Calculated properties

| formula | space group | case | expt. | method | remark | result |
|---|---|---|---|---|---|---|
| Mn₂Mo₃O₈ (manganese molybdenum oxide) | P6₃mc, hexagonal | - | ordered moment 4.2 μB (for Mn, 2 K, neutron powder diffraction) | r2SCAN | - | spin contribution to the Mn magnetic moment 4.07 Bohr magnetons; spin contribution to the Mo magnetic moment 0.01 Bohr magnetons |
| spinel CdCr₂S₄ | Fd-3m, cubic | - | electronic permittivity 7.6 (polycrystal, 295 K, far-infrared spectra) | PBE0 | - | high-frequency dielectric constant 7.18 |
| huntite-type GdFe₃(BO₃)₄ | - | - | - | vdW-DF2 | in its own antiferromagnetic order | magnetization M 0.00 μB/atom |
| Cs₂HgCl₄ (cesium mercury chloride) | Pnma, orthorhombic | - | - | LDA | - | E_form -1.61 eV/atom |
| sphalerite (ZnS) | - | - | highest zone-centre phonon 276.9 cm⁻¹ (inelastic neutron scattering at room temperature) | LAK | without LO-TO splitting | highest phonon wavenumber at q = 0 (without LO–TO splitting) 270 cm-1 |
| Tl-2212 (Tl₂Ba₂CaCu₂O₈) | - | - | - | B3LYP | - | spin contribution to the Cu magnetic moment 0.60 Bohr magnetons |
| zinc-blende BeSe | F-43m | - | - | AM05 | - | E_form -0.76 eV/atom |
| CsCeCdSe₃ (cesium cerium cadmium selenide) | Cmcm, orthorhombic | - | - | LDA | - | spin contribution to the Ce magnetic moment 0.94 Bohr magnetons |
| L12 HfRh₃ | - | - | a = 3.912 Å (experimental value quoted from earlier work) | r2SCAN | - | length of lattice vector a 3.916 Å |
| NaBrO₃ | P2₁3, cubic | - | a = 6.72 Å (G0_1 (NaClO3 type), diffraction) | rVV10 | - | length of lattice vector a 6.686 Å |
| rock-salt SrSe | Fm-3m | - | a = 6.23 Å (cF8) | optB88-vdW | - | length of lattice vector a 6.261 Å |
| Ca₁₀Ge₁₆B₆O₅₁ | Pba2, orthorhombic | - | - | HSE06 | - | E_form -2.31 eV/atom |
| CdIn2S4 | Fd-3m | - | static permittivity 17 | revPBE+D3 | - | static dielectric constant κ 12.9 |
| ceria (CeO2) | Fm-3m | - | smallest direct gap 3.27 eV (cubic fluorite, powder, UV-vis absorption) | MS2 | - | calculated min. direct gap 2.24 eV |
| Th₂Se₅ (thorium selenide) | Pbcn, orthorhombic | r2SCAN-optimized structure | - | an optimally tuned hybrid with spin-orbit coupling | - | calculated min. direct gap 1.46 eV |
| tetragonal TlInSe2 | I4/mcm | - | C33 83.54 GPa (single crystal, ultrasonic pulse-echo overlap), C44 11.88 GPa (single crystal, ultrasonic pulse-echo overlap), C66 11.24 GPa (single crystal, ultrasonic pulse-echo overlap) | LAK | - | elastic constant C33 74.7 GPa; elastic constant C44 7.4 GPa; elastic constant C66 9.6 GPa |